First-principles data

CuCoF6 (Pnn2) by DFT (r2SCAN) → cell volume per atom 10.6 A^3/atom
TiSiB (Pnma) by DFT (r2SCAN) → net magnetization 0.00 μB/atom
Hg2ReF6 (C2/m) by DFT (r2SCAN) → max. atomic moment 1.41 Bohr magnetons, net magnetization 0.00 T, energetic preference for ferromagnetism over the lowest-lying alternative ordering -7.5 meV per magnetic atom
cubic ScF3 by DFT (r2SCAN) → cell volume per atom 16.4 A^3/atom [measured: volume = 16.15 Å³/atom (300 K, diffraction)]
ThFeI5Br (Cc) by r2SCAN+U → cell volume per atom 42.3 A^3/atom
RbGe2Br3Cl2 (Ama2) by r2SCAN+rVV10 → volumetric mass density 3.64 g cm⁻³, cohesive energy 3.07 eV per atom
Cr3VN (P4/mmm) by DFT (r2SCAN) → volumetric mass density 6.39 g cm⁻³, formation energy ΔE_cp relative to the most competing phases 78 meV atom⁻¹, cohesive energy 4.45 eV per atom, total DOS at the Fermi energy 0.29 per eV per atom
CdCeF6 (P42/m) by hybrid DFT (HSE06) → computed band gap 4.45 eV